Calculated properties

In experiments on BaFeO3 (R3m), the volume is 13.08 Å³/atom (293 K, diffraction). r2SCAN+U gives BaFeO3 (Cmcm) a V/N of 13.5 Å³ per atom. DFT (r2SCAN) predicts that Ta4Au (Fmmm) has a V/N of 17.8 Å³ per atom. As measured, ZnS (F-43m) has a longitudinal speed of sound of 5.4 km/s (from the elastic moduli and density). As measured, ZnS (phase not stated) has a Debye temperature of 310 K. As measured, ZnS (sphalerite, F-43m) has a transverse speed of sound of 2.56 km/s (mean value for mineral). DFT (r2SCAN) predicts that 8H-zinc sulfide has a Pugh's ratio B/G of 2.19, a longitudinal wave velocity of 5.52 km s⁻¹, a transverse acoustic velocity of 2.94 km s⁻¹, an average sound velocity of 3.28 km s⁻¹, a Debye temperature of 363 K and a lower limit of lattice thermal conductivity of 0.87 W/m·K. DFT (r2SCAN) predicts that PuAlSiH (P-6m2) has a reflectivity (450 nm) of 48 %, a reflectivity (550 nm) of 46 %, a reflectivity (633 nm) of 43 % and a reflectivity (650 nm) of 44 %.